First-principles data

YPdGa$_2$ (space group Cmmm, #65) by PET-OMAD-S (machine-learned potential) (remark: without LO-TO splitting) => highest optical phonon frequency at Γ 261 cm^-1
Mo2S3Se (space group P3m1) by HSEsol => calculated lowest direct bandgap 1.899 eV
ordered In$_{0.5}$Ga$_{0.25}$Al$_{0.25}$As (space group Pmm2, #25) by CHGNet 0.3.0 (machine-learned potential) => volume 26.5 Å^3/atom
Ta2O5 (space group I4/mmm), at 2.5 GPa by GGA-PBE => calculated lowest direct bandgap 1.733 eV; vs expt.: Ta2O5 (Amm2) at ambient pressure: band gap 4.0 eV (powder, diffuse reflectance)
GaInO$_3$ (space group R-3, #148) by GGA-PBEsol => formation enthalpy -1.79 eV per atom
scheelite-type hafnium germanate, external pressure of 20 GPa by LAK => volume 9.8 Å^3/atom; vs expt.: HfGeO4 (I41/a) at ambient pressure: volume 10.34 Å³/atom (diffraction)
ordered InP$_{0.75}$Sb$_{0.25}$ (space group Amm2, #38), +2.4% [010] uniaxial strain, lateral dimensions fixed by GFN1-xTB (tight binding) => E$_{strain}$ 4.626 meV per atom, stress along the uniaxial loading direction (positive for tension) 2.157 GPa
CoFe (space group P-6m2, #187) by PET-OMAD-S (machine-learned potential) => volume 9.8 Å^3/atom; vs expt.: CoFe (Pm-3m): volume 11.66 Å³/atom (diffraction)
TiSiO4 (space group P21) by r²SCAN (remark: doubtful: it includes the strain energy of another functional's geometry) => formation enthalpy -3.10 eV per atom
ordered In$_{0.75}$Ga$_{0.25}$P$_{0.25}$Sb$_{0.75}$ (space group Pmm2, #25) by r2SCAN+rVV10 => volume 30.7 Å^3/atom
MnFe$_2$Ga (space group I4/mmm, #139), +2.25% equibiaxial strain in (001), other strain components zero by GGA-PBEsol => mean nearest-neighbour distance 2.465 angstrom, shortest Fe–neighbor distance in the first coordination shell 2.465 angstrom, largest Fe–ligand distance in the first coordination shell 2.465 angstrom
ordered Hf$_3$Ta$_{0.5}$Nb$_{0.5}$C$_4$ (space group C2/m, #12), (001) plane strained biaxially by -1.5% by r²SCAN => volume 11.8 Å^3/atom
Ga4TeSeS2 (space group P3m1), +2% uniaxial strain along [1-100] by PBE+D3(BJ) => mean lateral strain ε$_{lat}$ -0.480 %
FeMnLiNi (space group Pmmm, #47) by GGA-PBE => D$_{calc}$ 6.017 g/cm3, mean nearest-neighbour distance 2.500 angstrom, a-axis length 3.036 angstrom, cell length b 3.974 angstrom, unit-cell parameter c 4.035 angstrom, average Li-site bond length (12 nearest neighbors) 2.619 angstrom
CrMoB$_8$ (space group C2/m, #12) by LDA => volume 7.7 Å^3/atom
Al5P2As3 (space group Cm) by GGA-PBEsol => average Al-site bond length (4 nearest neighbors) 2.423 angstrom